Calculated properties

PBE+U run on GdMn4In4Al4 (I4/mmm) finished: volume = 17.8 Å³ per atom
GGA-PBE run on Hg4SSeTe2 (P2/m) finished: volume = 26.0 Å³ per atom
GGA-PBEsol run on NiCu2Zn (P4/mmm), under biaxial strain of +1.6% in the (001) plane finished: volume = 11.6 Å³ per atom [measured: unstrained NiCu2Zn (P4/mmm): volume = 12.01 Å³/atom (diffraction)]
MACE-MPA-0 (machine-learned potential) run on BiCu2PS2 (I4/mmm) finished: volume = 21.6 Å³ per atom
PBE+U run on spinel CdCr2O4 (Fd-3m) finished: volume = 12.0 Å³ per atom [measured: volume = 11.34 Å³/atom (diffraction)]
SevenNet-0 (machine-learned potential) run on K3Ag3P2 (Pmmm) finished: volume = 36.2 Å³ per atom
GGA-PBE run on GeSi3O8 (P3), under biaxial strain of -1% in the (0001) plane finished: volume = 16.4 Å³ per atom
EAM (force field) run on gamma-TiCu (P4/nmm), under biaxial strain of -1% in the (100) plane finished: volume = 14.8 Å³ per atom [measured: unstrained TiCu (P4/nmm): volume = 14.22 Å³/atom (diffraction)]